Calculated properties

| Crystal | Space group | System | Theory | Volume [Å³ per atom] | experiment |
|---|---|---|---|---|---|
| half-Heusler ErNiSb | - | - | PET-OMat-S (machine-learned potential) | 20.9 | volume = 20.55 Å³/atom (diffraction) |
| Sr2SnO4 | P42/ncm | - | DFT (PBEsol) | 14.9 | - |
| Ti2MnFe | P4/mmm | P4/mmm order with 33% unlike pairs | PET-OMat-S (machine-learned potential) | 13.1 | - |
| Nb2MnFeIr2Al2 | P-4m2, no. 115 | ε_biax = +1.5% in the (001) plane | DFT (PBEsol) | 14.1 | - |
| Ga2Al2PSb3 | C2, no. 5 | - | vdW-DF2 | 30.0 | - |
| 2H-SrNiO3 | - | ε_biax = +1.6% in the (11-20) plane | r2SCAN+SOC | 12.1 | - |
| ScInCS | P2/m, no. 10 | +0.5% axial strain in the [001] direction | PET-MAD-S 1.6 (machine-learned potential) | 16.0 | - |
| MnNi6Ga | P-6m2, no. 187 | - | HISS | 11.9 | - |
| Fe3Si2 | R-3m, no. 166 | - | AM05 | 12.0 | - |
| Sc2GeO2 | I4/mmm, no. 139 | - | r2SCAN meta-GGA | 15.9 | - |
| MgCuZn2O4 | I-42m | at 4 GPa | BEEF-vdW | 12.1 | - |
| HfNi2Al5 | I4/mmm, no. 139 | - | BLYP | 15.2 | - |
| Ni8AgSn3 | P-6m2, no. 187 | - | PET-OMat-S (machine-learned potential) | 13.8 | - |
| BiSF | P3m1, no. 156 | - | r2SCAN+D3(BJ) | 20.1 | - |
| chalcostibite CuSbS2 | - | - | DFT (PBEsol) | 20.0 | volume = 20.70 Å³/atom (diffraction) |
| LaScAl2O6 | Imm2, no. 44 | ε_biax = -0.8% in the (001) plane | DFT (PBEsol) | 10.1 | - |